compound, symmetry, functional, bulk modulus [GPa], measured
Ge2SSe, R-3m, DFT (PBE), 61, -
marcasite-type ruthenium diarsenide, "Pnnm, #58", DFT-LDA, 174, -
ordered In0.8Al0.2Sb, "Imm2, #44", PET-OMAD-S (machine-learned potential), 41, -
beta-mercuric sulfide, "F-43m, #216", DFT (PBEsol), 60, "HgS (cinnabar): bulk modulus = 19.4 GPa (isothermal, powder XRD)"
Zr2Ta5C7, C2/m, DFT (PBEsol), 312, -
Na3CuBr4, P-43m, MACE-MPA-0 (machine-learned potential), 17, -
CsCl-type CaPd, Pm-3m, PET-MAD-S 1.6 (machine-learned potential), 63, -
face-centered cubic iridium, -, vdW-DF, 310, bulk modulus = 355 GPa
PdPtSbPb, "P3m1, #156", PET-MAD-S 1.6 (machine-learned potential), 99, -
Ga7AlSb2As6, R3, PET-OMAD-S (machine-learned potential), 56, -
gold monochloride, "P42/ncm, #138", DFT-LDA, 24, -
SrPb3, "Pm-3m, #221", PBE+D3(BJ), 38, -
2H-SiC, P63mc, DFT (r2SCAN), 228, "SiC (β (cubic), F-43m): bulk modulus = 224 GPa"
ordered Cd0.25Zn0.75Se0.5Te0.5, "Pm, #6", PET-OMAD-S (machine-learned potential), 52, -
B2NP, "P-6m2, #187", DFT-LDA, 102, -
YSc4InN6, "C2, #5", SevenNet-l3i5 (machine-learned potential), 180, -